crystal; space group; system; method; average volume per atom [Å³ per atom]; experiment
TmCoGe; Pnma; -; PBE; 17.0; -
Sc3Nb3Bi2; #38; at 2 GPa; LDA; 19.7; -
GeSiO4; P321; -0.8% biaxial strain in the (0001) plane; r2SCAN; 16.5; -
Ba2YPaO6; #225; at 2.5 GPa; PBEsol; 16.4; -
tetragonal LaC2; I4/mmm; at 8 GPa; r2SCAN+D4; 15.8; LaC2 (I4/mmm) at ambient pressure: volume 16.95 Å³/atom (diffraction)
rammelsbergite (nickel diarsenide); #58; -; PBE; 16.9; volume 16.29 Å³/atom (diffraction)
GeInSb3Te7; #156; -; rev-vdW-DF2; 31.3; -
TiIrO4; #65; -; PBEsol; 10.5; -
Ni4In3Al3; #10; +2.4% uniaxial strain along [100]; MACE-MPA-0 (machine-learned potential); 16.2; -
Ru2CoPdSi8; #10; -; PBE; 15.0; -
MnWCoNi; Fmmm; +1.5% biaxial strain in the (001) plane; PET-OMAD-S (machine-learned potential); 11.7; -
CsNaNb2O6; #123; -; r2SCAN; 13.1; -